We ran DFT-PBEsol on Ga<sub>2</sub>PAs in Cm (+3% equibiaxial strain in (010)) and found that its atomic volume is 22 A^3/atom.

We ran MS-B86bl on Li<sub>2</sub>MoF<sub>6</sub> (lithium hexafluoromolybdate(IV)) in P312 and found that its atomic volume is 12 A^3/atom. In experiments on Li2MoF6 (P42/mnm), the volume is 11.21 Å³/atom (diffraction).